Computed values

At the MS2 level, rock-salt NbC [Fm-3m] shows a compression modulus of 318 GPa. Experimentally, NbC (Fm-3m) has a bulk modulus of 320 GPa (298 K, isothermal).

According to AM05, bcc iron [Im3̄m] has a compression modulus of 225 GPa. Measurements on Fe (Im-3m) find a bulk modulus of 170 GPa (α).

At the BEEF-vdW level, phenakite (beryllium silicate) shows a compression modulus of 172 GPa. In the lab, it shows a bulk modulus of 208.6 GPa (phenakite, 298 K).

According to HSE, Ti₂GeC MAX phase has a compression modulus of 173 GPa. In experiments on it, the bulk modulus is 211 GPa (MAX phase).

According to optB86b-vdW, Reuss's bound, as under hydrostatic pressure, dicalcium nitride [R3̄m] has a compression modulus of 35 GPa. Experimentally, it has a bulk modulus of 45 GPa (synchrotron powder XRD in a diamond-anvil cell at room temperature).

At the GGA-PBE level, MAX-phase AlTi₂N shows a compression modulus of 156 GPa. As measured, AlTi2N (P63/mmc) has a bulk modulus of 169 GPa (MAX phase).

According to BLYP, PbHfO3 [Pbam] has a compression modulus of 104 GPa. Experimentally, it has a bulk modulus of 142 GPa (orthorhombic perovskite).

At the optB88-vdW level, η-Ni₃Ti [P6₃/mmc] shows a compression modulus of 197 GPa.

According to optB86b-vdW, perovskite calcium tin oxide has a compression modulus of 152 GPa. In the lab, it shows a bulk modulus of 167.2 GPa (powder, ultrasonic interferometry).

According to r²SCAN, orthorhombic yttrium orthoaluminate has a compression modulus of 211 GPa. Measurements on it find a bulk modulus of 192 GPa (isothermal equation of state from diffraction to 8.8 GPa).

According to GGA-PBEsol, alpha-arsenic(III) telluride [C2/m] has a compression modulus of 31 GPa. In experiments on As2Te3 (C2/m), the bulk modulus is 24 GPa (powder, high-pressure X-ray diffraction).

At the revPBE level, NaVSi2O6 [C2/c] shows a compression modulus of 107 GPa. When it is measured, the bulk modulus is 114.7 GPa (single crystal, single-crystal XRD in diamond-anvil cell to 11 GPa).